Computed values

Cd<sub>2</sub>MgS<sub>3</sub> in Imm2
functional: DFT (PBEsol)
softest optical mode frequency at q = 0 (negative if unstable): 54.27 cm-1
direction-averaged lattice contribution to the thermal conductivity at room temperature: 9.361 W m-1 K-1
mean κ<sub>lat</sub> of the monoisotopic crystal at room temperature: 9.639 W m-1 K-1

AlPt<sub>2</sub>Si<sub>2</sub> in C2/m
functional: r2SCAN meta-GGA
average volume per atom: 16 Å³ per atom

gallium oxychloride in Pmmn
functional: r2SCAN+D4
average volume per atom: 16 Å³ per atom

Cs<sub>2</sub>TiSe<sub>3</sub> in Cmcm, biaxially strained by +2% in the (010) plane, cell otherwise fixed
functional: HSE06 hybrid DFT
remark: without LO-TO splitting
maximum zone-center phonon frequency (no LO-TO splitting): 359 cm-1

Hf<sub>3</sub>ZrB<sub>2</sub>S<sub>2</sub> in P3m1
functional: MACE-MPA-0 (machine-learned potential)
average volume per atom: 16 Å³ per atom

GaAlNP in R3m, +1% biaxial strain in the (0001) plane
functional: HSE06 hybrid DFT
energy relative to the unstrained structure: 2.127 meV per atom
average in-plane normal stress (+ tensile, − compressive): 2.253 GPa

Zn<sub>2</sub>PbO<sub>4</sub> in Fd-3m
functional: r2SCAN meta-GGA
remark: without LO-TO splitting
maximum zone-center phonon frequency (no LO-TO splitting): 623 cm-1

Mg<sub>2</sub>BeO<sub>3</sub> in Cc
functional: HSEsol+SOC
average volume per atom: 10 Å³ per atom

Ta<sub>2</sub>V<sub>2</sub>CN in P-3m1
functional: DFT (PBEsol)
remark: without LO-TO splitting
maximum zone-center phonon frequency (no LO-TO splitting): 704 cm-1

SnGeN<sub>2</sub> in I-42d
functional: PET-MAD-S 1.6 (machine-learned potential)
softest optical mode frequency at q = 0 (negative if unstable): -249.7 cm-1

Sc<sub>4</sub>AsSb<sub>2</sub>Bi in P2/m, ε<sub>biax</sub> = -2.4% in the (001) plane
functional: r2SCAN meta-GGA
unit cell dimension a: 6.942 Å
lattice constant b: 4.002 Å
unit-cell edge length c: 7.270 Å
density: 6.133 g/cc
nearest-neighbor distance averaged over all atoms: 2.840 Å
minimum distance from Sb to its nearest neighbors: 2.856 Å

CdHgZnSe<sub>3</sub> in Pmm2
functional: DFT (PBEsol)
softest optical mode frequency at q = 0 (negative if unstable): 23.22 cm-1
direction-averaged lattice contribution to the thermal conductivity at room temperature: 1.763 W m-1 K-1
mean κ<sub>lat</sub> of the monoisotopic crystal at room temperature: 1.774 W m-1 K-1

NiSn4 in I4/mmm, +1.2% biaxial strain in the (001) plane
functional: r2SCAN meta-GGA
average volume per atom: 24 Å³ per atom

Ti<sub>2</sub>TaMo<sub>3</sub> in P4mm
functional: HSE06 hybrid DFT
heat of formation: -0.1 eV per atom

Zr2S2SeTe in P3m1
functional: SCAN
density of states within about 0.2 eV of the Fermi energy: 0.204 states/eV per atom

AgHg2InS4 in I-42m
functional: r2SCAN meta-GGA
remark: doubtful: the gap is so narrow that the bands may be inverted
harmonic average of the effective mass of holes over crystal directions: 0.129 m0

W<sub>8</sub>NbMo in P-1, ε<sub>biax</sub> = -1.5% in the (001) plane
functional: r2SCAN meta-GGA
unit cell dimension a: 5.193 Å
lattice constant b: 5.194 Å
unit-cell edge length c: 6.398 Å
density: 17.47 g/cc
nearest-neighbor distance averaged over all atoms: 2.709 Å
minimum distance from Nb to its nearest neighbors: 2.721 Å

BeHgZn2S4 in R3m
functional: DFT-LDA
average volume per atom: 19 Å³ per atom

Cd<sub>2</sub>BiSbO<sub>6</sub> in R-3
functional: HSE06+BSE
refractive index at 589 nm including excitonic effects: 2.453

H4PbNCl3 in R3, +1.12% shear strain between [1-100] and [0001]
functional: HSE06+BSE
refractive index at 589 nm including excitonic effects: 2.264

AgAlS2 in P3m1
functional: PBE0
calculated min. direct gap: 3.623 eV
measured: AgAlS2 (I-42d): band gap 3.13 eV (single crystal, room-temperature gap)

Ag<sub>2</sub>MgGeTe<sub>4</sub> in I-4
functional: r2SCAN meta-GGA
remark: doubtful
electron effective mass: 0.10 m0

tetragonal K2Cs2OIBr in I4mm
functional: DFT (PBEsol)
softest optical mode frequency at q = 0 (negative if unstable): 32.65 cm-1
average electronic part of the relative permittivity: 3.041
n<sub>avg</sub> (long-wavelength limit, mean over directions): 1.744

Sc2ZrTiAu8 in I4/mmm
functional: HSE06 hybrid DFT
magnetic moment: 0.1 μB/atom

CsNaSe in P4/nmm
functional: HSE06 hybrid DFT
calculated min. direct gap: 3.122 eV

Zn4BiTeSBr in I-4m2
functional: r2SCAN+SOC
average volume per atom: 23 Å³ per atom

Be<sub>2</sub>Zn<sub>4</sub>S<sub>5</sub>Se in P3m1
functional: GW (G0W0 from r2SCAN)
calculated min. direct gap: 3.415 eV

RbGaTe<sub>2</sub> in I4/mcm
functional: BEEF-vdW
average volume per atom: 37 Å³ per atom

Ba<sub>2</sub>ZrTiO<sub>6</sub> in Fm-3m, -1.5% [111] uniaxial strain
functional: r2SCAN meta-GGA
remark: without LO-TO splitting
maximum zone-center phonon frequency (no LO-TO splitting): 789 cm-1

Pb<sub>3</sub>SiGe<sub>4</sub> in R3m, constrained to the Sn<sub>3</sub>SiGe<sub>4</sub> lattice
functional: vdW-DF-cx
density of states within about 0.2 eV of the Fermi energy: 0.258 states/eV per atom

AuCNS in R3m
functional: rev-vdW-DF2
average volume per atom: 21 Å³ per atom

CaAlBiO in P6<sub>3</sub>mc
functional: SOGGA11
electron effective mass: 0.18 m0